Simulation summary

According to PBEsol, Hf2Ti3SiCN3 (Imm2) (at 3 GPa) has an electronic DOS in a window of about ±0.2 eV centered on the Fermi energy of 0.401 states/eV per atom.
In the lab, SnO2 (P42/mnm) shows a volume of 11.92 Å³/atom (diffraction). According to PBE+D3(BJ), tetragonal rutile SnO2 has an atomic volume of 12.6 Å^3/atom.
According to MACE-MPA-0 (machine-learned potential), orthorhombic magnesium cadmium zinc oxide Mg2CdZn2O5 (Imm2) has a bulk modulus of 110 GPa.
At the PBE level, monoclinic yttrium gallium indium nitride YGa2InN4 (P2/m) (remark: doubtful: it includes the strain energy of another functional's geometry) shows a formation energy of -0.28 eV atom⁻¹.
According to PBEsol, rhombohedral Al5 As3 P2 (R3m) has a bulk modulus of 78 GPa.
At the PBE level, TiTaNbCo9 (P4mm) shows a formation energy of -0.22 eV atom⁻¹.
According to PBEsol, cubic Cl6 Te1 Tl2 (Fm-3m) ([001] axis strained uniaxially by -1%) has a m_h* (harmonic average over directions) of 3.674 m_0.
Experimentally, CsPbBr1.5Cl1.5 (alloy, Pnma) has a band gap of 2.72 eV. At the optB88-vdW level, tetragonal Br3 Cl3 Cs2 Pb2 (P-4m2) shows a calculated minimum direct energy gap of 1.731 eV.
At the GW (G0W0@PBE) level, K2ClI (P4/mmm) (on the lattice of Tl2ClI) shows a calculated bandgap energy of 6.57 eV.
At the PBE level, Sr3Ti2SnO9 (P4/mmm) shows an atomic volume of 12.8 Å^3/atom.
At the PBE level, monoclinic aluminum indium nitride Al3InN4 (C2/m) shows a softest optical mode frequency at q = 0 (negative if unstable) of 175.4 1/cm, an average electronic part of the relative permittivity of 6.183 and a direction-averaged n(0) of 2.486.
At the PBE level, rhombohedral intermetallic RuFe (R-3m) (remark: not the ground state) shows an electronic DOS in a window of about ±0.2 eV centered on the Fermi energy of 1.217 states/eV per atom, a ⟨v_F⟩ of 3.859 10⁵ m/s, an electron spin polarization in an energy window around E_F of 1.12 %, a largest local magnetic moment (spin contribution) of 2.091 μB and an E − E(Cmmm) of -92.52 meV per atom.
According to PBE, tetragonal hafnium zirconium nitride HfZrN2 (P4/mmm) has a single-crystal elastic constant C13 of 114.0 GPa, a single-crystal elastic constant C33 of 552.4 GPa, a single-crystal elastic constant C44 of 120.4 GPa, a ν (Hill average) of 0.252, a longitudinal wave speed c_L in a polycrystal of 6.686 km s⁻¹ and a polycrystalline transverse sound velocity of 3.849 km s⁻¹.
At the r2SCAN+rVV10 level, hexagonal Ca1 N2 Si1 (P-6m2) shows an electronic DOS in a window of about ±0.2 eV centered on the Fermi energy of 0.747 states/eV per atom and a ⟨v_F⟩ of 3.232 10⁵ m/s.
According to PBEsol, monoclinic intermetallic CoAl (Cm) ((010) biaxial strain, ε = +1%) has a net spin moment of 0.15 μ_B/atom.
According to r²SCAN, trigonal In6 N5 P1 (P3m1) ((0001) biaxial strain, ε = -0.8%) has an electronic DOS in a window of about ±0.4 eV centered on the Fermi energy of 0.058 states/eV per atom, a strain-induced change in total energy of 1.665 meV per atom and an average in-plane stress (σ_xx + σ_yy)/2 (tensile > 0) of -1.810 GPa.
At the PBE level, orthorhombic zirconium vanadium hydride ZrVH3 (Cmcm) shows a cell parameter a of 3.552 angstrom, a unit-cell edge length b of 11.08 angstrom, a lattice constant c of 4.496 angstrom, a D_calc of 5.449 g/cm³ and a mean nearest-neighbour distance of 1.861 angstrom.
According to r²SCAN, orthorhombic Ge1 Si3 Sn2 (Imm2) has a distance from Ge to its farthest first-shell neighbor of 2.606 angstrom.
At the rigid-ion Morse (force field) level, orthorhombic Ge1 O6 Si2 (C222) (20 GPa) shows an atomic volume of 9.9 Å^3/atom.
At the Stillinger-Weber (force field) level, trigonal Cd1 S1 Se1 Zn1 (P3m1) ([0001] axis strained uniaxially by +2.4%) shows an atomic volume of 23.9 Å^3/atom.
At the PBE level, rhombohedral N2 Si1 Zn1 (R3m) ((0001) biaxial strain, ε = -2.4%) shows a calculated minimum direct energy gap of 0.901 eV.
According to LAK, W2CoNiSi8 (P2/m) has a calculated bandgap energy of 0.00 eV.
According to PBEsol, monoclinic bismuth niobium telluride BiNbTe4 (P21/m) has an electronic DOS in a window of about ±0.4 eV centered on the Fermi energy of 0.595 states/eV per atom.
At the PBE+D3(BJ) level, trigonal titanium tin sulfide TiSnS4 (P3m1) (1 GPa) shows an atomic volume of 20.1 Å^3/atom.